Computed values

Task: estimate the MEAM (force field) result for MnFe2 (P-3m1) (+0.75% biaxial strain in the (10-10) plane).
Answer: volume 12.0 Å³/atom

Task: estimate the PBEsol result for In3Ga2AlAs6 (P-4m2) (+1.2% uniaxial strain along [100]).
Answer: energy relative to the unstrained cell 0.959 meV/atom and uniaxial stress, positive in tension 1.017 GPa

Q: What does PET-OMat-S (machine-learned potential) give for W2PtSi5 (P4/mmm)?
A: The lowest optical phonon at the zone centre (negative if imaginary) is -109.8 cm⁻¹.

Task: estimate the SevenNet-0 (machine-learned potential) result for Cs2PbHgBr6 (P4/mmm) (at 1.5 GPa).
Answer: volume 37.7 Å³/atom

Task: estimate the LDA result for MgZn2O3 (Imm2).
Answer: theoretical band gap 1.52 eV
When MgZn2O3 (alloy, P63mc) is measured, the band gap is 3.99 eV (film, optical transmission).

Q: What does r²SCAN give for SrLaAuSi3 (Amm2)?
A: The formation energy is -0.73 eV/atom.

Q: What does r²SCAN+rVV10 give for Hf2CoNi3Si4 (C222)?
A: The net magnetic moment is 0.14 μB/atom.

Q: What does LDA give for ordered SnS0.5Se0.5 (P4/mmm)?
A: The volume is 24.5 Å³/atom.

Q: What does LDA give for TiNb3Co4 (P4/mmm)?
A: The density of states within about 0.2 eV of the Fermi level is 1.653 states/eV per atom, the spin polarisation near the Fermi level is -5.85 % and the largest spin moment on one atom is 0.191 μB.

Task: estimate the SevenNet-l3i5 (machine-learned potential) result for Ta2O5 (Pmm2) (-0.8% biaxial strain in the (001) plane).
Answer: volume 12.7 Å³/atom
Experimentally, unstrained Ta2O5 (Pmmm) has a volume of 12.73 Å³/atom (diffraction).

Q: What does MS2 give for indium(I) oxide (Pn-3m)?
A: The volume is 20.9 Å³/atom.

Q: What does LDA give for CoNiO2 (P2/m) (+1.2% biaxial strain in the (001) plane)?
A: The net magnetic moment is 0.00 μB/atom.